Computed values

Re3Fe3Pt2 in #38
functional: r2SCAN
average DOS within approximately ±0.2 eV of the Fermi level: 0.790 states/eV per atom
spin polarization ratio near the Fermi energy: -7.28 %
highest spin magnetic moment among all atomic sites: 2.558 Bohr magnetons

GeSi2C3 in #186, on the lattice of SnSi2C3
functional: r2SCAN
avg. NN distance r_NN: 1.972 angstrom
average of the 4 shortest interatomic distances from the Ge site: 2.027 angstrom

Al2ZrO5 in #63
functional: PBEsol
average electron effective mass: 1.46 m₀

ordered Ta0.5Nb1.5CN in #25, +0.5% biaxial strain in the (001) plane
functional: r2SCAN
average DOS within approximately ±0.2 eV of the Fermi level: 0.535 states/eV per atom
E_strained − E_unstrained: 1.189 meV atom⁻¹
average in-plane stress (tensile positive): 3.540 GPa

Li7TaAs4 in #15
functional: rSCAN
remark: doubtful
hole effective mass (harmonic mean over directions): 0.993 m₀

δ-TaN in #225
functional: AM05
cell volume per atom: 10 Å³ per atom
lab value: TaN (P6/mmm): volume 11.28 Å³/atom (diffraction)

TiSiO4 in #216, at 6 GPa
functional: PBE0
calculated band gap: 6.8 eV

Zr2AlC MAX phase
functional: LDA
cell volume per atom: 17 Å³ per atom

zinc-blende ZnS in F-43m, +1% uniaxial strain along [111]
functional: revPBE+D3(BJ)
cell volume per atom: 19 Å³ per atom
lab value: unstrained ZnS (F-43m): volume 19.09 Å³/atom (diffraction)

wurtzite SiC
functional: PBE+rVV10L
cell volume per atom: 10 Å³ per atom
lab value: volume 10.34 Å³/atom (diffraction)

TiTaC in #74
functional: AM05
calculated band gap: 0.0 eV

TaNbO5 in Pm, +2% uniaxial strain along [001], other dimensions held
functional: PBE
hole effective mass (harmonic mean over directions): 1.996 m₀

Pt2Mo-type VNi2 in #71, -1.5% biaxial strain in the (100) plane
functional: r2SCAN
remark: doubtful: the average over energy may be far from the value at the Fermi level itself, and can even change the other way
average DOS within approximately ±0.2 eV of the Fermi level: 0.853 states/eV per atom

ordered Ga0.75Al0.25As in #6, -2% biaxial strain in the (001) plane
functional: PBEsol
average in-plane stress (tensile positive): -3.519 GPa

Ge3Si8C in #8, -3% uniaxial strain along [100]
functional: GFN1-xTB (tight binding)
remark: doubtful: the gap is so narrow that the bands may be crossed or inverted
calculated smallest valence-to-conduction band gap at the same k-point: 0.280 eV

NiTa2 in #225
functional: PBE
average DOS within approximately ±0.2 eV of the Fermi level: 1.269 states/eV per atom
average v_F: 3.016 10⁵ m/s

In2Ga2Al3P7 in #119
functional: GFN1-xTB (tight binding)
cell volume per atom: 23 Å³ per atom

ordered Sr0.5Ca0.5Zr0.5Ti0.5O3 in #82, +1% uniaxial strain along [100]
functional: PET-MAD-S 1.6+D3(BJ) (machine-learned potential)
cell volume per atom: 12 Å³ per atom

HfSi3C2Ge2 in #156
functional: PBEsol
density: 5.322 g/cm3
avg. NN distance r_NN: 2.139 angstrom
lattice parameter along the a axis: 3.630 angstrom
c-axis lattice parameter: 11.81 angstrom
average of the 4 shortest interatomic distances from the Hf site: 2.172 angstrom

KAg2PS4 in I-42m, on the lattice of KAg2SbS4
functional: PET-OMAD-S (machine-learned potential)
remark: without LO-TO splitting
highest phonon wavenumber at q = 0 (without LO–TO splitting): 476 1/cm

ordered Sn0.2Si0.8C in #82, at 6 GPa
functional: PBEsol
cell volume per atom: 11 Å³ per atom

NiAs-type MnSe in #194, +2% biaxial strain in the (0001) plane
functional: PET-OMat-S (machine-learned potential)
remark: without LO-TO splitting
highest phonon wavenumber at q = 0 (without LO–TO splitting): 193 1/cm

MgCdZnO3 in #44, +3% uniaxial strain along [100]
functional: PBE0@PBE
calculated smallest valence-to-conduction band gap at the same k-point: 2.973 eV

CuCo in #187
functional: WC
remark: doubtful: it includes the strain energy of another functional's geometry
ΔH_f: 0.2 eV per atom

Ta2MoLi in #225, on the lattice of Ta2MoZn
functional: PBE
DOS(E_F): 0.835 states/eV per atom

α-NaCoO2, at 20 GPa
functional: PBE
remark: doubtful
static dielectric constant ε_0: 10

ordered Cd0.5Zn0.5O in #160, -1% biaxial strain in the (11-20) plane
functional: PBE
cell volume per atom: 14 Å³ per atom

C54-TiSi2
functional: SevenNet-l3i5 (machine-learned potential)
cell volume per atom: 14 Å³ per atom
lab value: volume 14.14 Å³/atom (diffraction)

Re2FeCu in #25
functional: PBE
lattice parameter along the a axis: 2.669 angstrom
length of lattice vector b: 4.282 angstrom
c-axis lattice parameter: 4.683 angstrom
density: 15.26 g/cm3
avg. NN distance r_NN: 2.628 angstrom
minimum first-shell distance around Cu: 2.638 angstrom

SrTl in #221
functional: r2SCAN
cell volume per atom: 34 Å³ per atom
lab value: volume 32.58 Å³/atom (diffraction)

CsTlF2 in #123
functional: PBEsol
lowest optical phonon frequency at Γ (imaginary shown as negative): -136.7 1/cm
mean electronic dielectric constant ε_∞: 3.252
static refractive index n(0) averaged over directions: 1.803
birefringence (n_e − n_o): -0.005

IrCoNiSi6 in #107, at 3 GPa
functional: PBE
lattice parameter along the a axis: 3.837 angstrom
c-axis lattice parameter: 16.70 angstrom
density: 6.460 g/cm3
avg. NN distance r_NN: 2.338 angstrom
minimum first-shell distance around Ir: 2.437 angstrom
largest Ir–ligand distance in the first coordination shell: 2.468 angstrom